Simulation summary

DFT (LDA) gives Ba3Sn2 [P43212, tetragonal] a volume per atom of 36.8 Å³ per atom.
HSE06@PBE predicts that 2H-SiC [P63mc, hexagonal] has a calculated direct gap E_g,dir of 5.044 eV. When SiC (3C, F-43m) is measured, the smallest direct gap is 5.8 eV (X5v-X1c critical point transition, assigned with band calculation, reflectivity).
SCAN predicts that C14 HfFe2 [P63/mmc, hexagonal] (using the TiFe2 cell parameters) has a D(E) averaged from about 0.4 eV below to about 0.4 eV above E_F of 0.614 states/eV per atom, a degree of spin polarisation around E_F of -9.25 % and a largest atomic spin magnetic moment of 2.082 μB.
DFT-PBEsol gives AuCo2BiO4 [C2/m, monoclinic] ((001) in-plane biaxial strain of -3%, no out-of-plane cell relaxation) a D(E) averaged from about 0.2 eV below to about 0.2 eV above E_F of 0.295 states/eV per atom and a ⟨σ_∥⟩ (tension positive) of -13.49 GPa.
rev-vdW-DF2 gives WTiMo2Te8 [Cm] (+0.5% biaxial strain in the (100) plane) a volume per atom of 25.7 Å³ per atom.
PET-OMAD-S (machine-learned potential) gives CaLa2Sc [P-3m1, trigonal] a softest optical mode frequency at q = 0 (negative if unstable) of 23.86 cm^-1.
LAK gives zinc-blende GaN [F-43m] a volume per atom of 11.8 Å³ per atom. Experiment gives GaN (P63mc) a volume of 11.52 Å³/atom (diffraction).
DFT-PBEsol predicts that NbMo2N3 [P-6m2, hexagonal] has a D(E) averaged from about 0.4 eV below to about 0.4 eV above E_F of 0.423 states/eV per atom and an energy relative to the P-3m1 ordering of 3.290 meV/atom.
DFT-PBEsol gives TaZrW2 [P2/m] (on the lattice of TaNbW2) a calculated VBM–CBM gap of 0.00 eV.
MACE-MPA-0+D3(BJ) (machine-learned potential) predicts that In3GaN4 [P-43m, cubic] has a volume per atom of 14.6 Å³ per atom.
DFT-PBEsol predicts that ZnIn2O4 [Fd-3m, cubic] (using the ZnGa2O4 cell parameters) has an effective mass of electrons of 0.23 m_e.
SevenNet-l3i5 (machine-learned potential) gives SnSi3O8 [P3m1, trigonal] (remark: without LO-TO splitting) an ω_max(Γ) of 1185 cm^-1.
HSEsol gives EuSrAsI [R3m] (+2.25% shear strain between [1-100] and [0001]) a total magnetic moment per atom of 1.75 μ_B/atom.
DFT-PBEsol gives Lu2Ge2O5 [P-3m1, trigonal] (external pressure of 8 GPa) a calculated VBM–CBM gap of 0.45 eV.
DFT-PBE predicts that Sr2TiRuO6 [P4/mmm, tetragonal] has a unit cell dimension a of 5.610 Å, a c of 3.887 Å, a theoretical density of 5.704 g/cm3, an average nearest-neighbour interatomic distance of 2.118 Å, a minimum first-shell distance around O of 1.944 Å and a maximum distance from O to its first-shell neighbors of 2.003 Å.
DFT-PBE gives Ga3ScO6 [Cm, monoclinic] ((001) in-plane biaxial strain of -3.6%, no out-of-plane cell relaxation) an E(ε) − E(0) of 33.90 meV/atom and a ⟨σ_∥⟩ (tension positive) of -13.72 GPa.
DFT-HSE06 predicts that CdNiO2 [P3m1, trigonal] has a total magnetic moment per atom of 0.51 μ_B/atom.
DFT-PBE predicts that TiVO4 [Cmmm, orthorhombic] (using the WVO4 cell parameters) has a density of states at the Fermi level of 0.444 states/eV per atom, a degree of spin polarisation around E_F of 100 % and a largest atomic spin magnetic moment of 1.007 μB.
EAM (force field) gives ω-Ti (biaxial ε_∥ = -0.8%, (11-20) plane) (remark: without LO-TO splitting) an ω_max(Γ) of 288 cm^-1.
DFT-PBEsol predicts that SiSe2 [P6222] has a theoretical density of 3.280 g/cm3, an average nearest-neighbour interatomic distance of 2.305 Å, a unit cell dimension a of 6.687 Å, a c of 7.295 Å and an average nearest-neighbor distance at the 2-coordinate Se site of 2.305 Å. In experiments on SiSe2 (Ibam), the density is 3.65 g/cm³.
DFT-PBEsol predicts that D022 TiAl3 [I4/mmm] (at 1.5 GPa) has a (ρλ)_ab of 13.98 10⁻¹⁶ Ω m² and a ρλ along the c-axis of 15.05 10⁻¹⁶ Ω m².
DFT-PBEsol gives a free-standing 2D crystal of BiSb3S6 an IP of 5.83 eV.
DFT-HSE06 gives Li2NiMn3O8 [R-3m] (+1% biaxial strain in the (0001) plane) (remark: not the ground state) a total magnetic moment per atom of 0.79 μ_B/atom. Experiment gives unstrained LiNi0.5Mn1.5O4 (alloy, spinel) a saturation moment per atom of 0.469 μB (4.2 K).
PET-OMAD-S (machine-learned potential) predicts that NbAs [I41md, tetragonal] has a compression modulus of 155 GPa. As measured, NbAs (I41md) has a bulk modulus of 180 GPa (tetragonal, high-pressure XRD).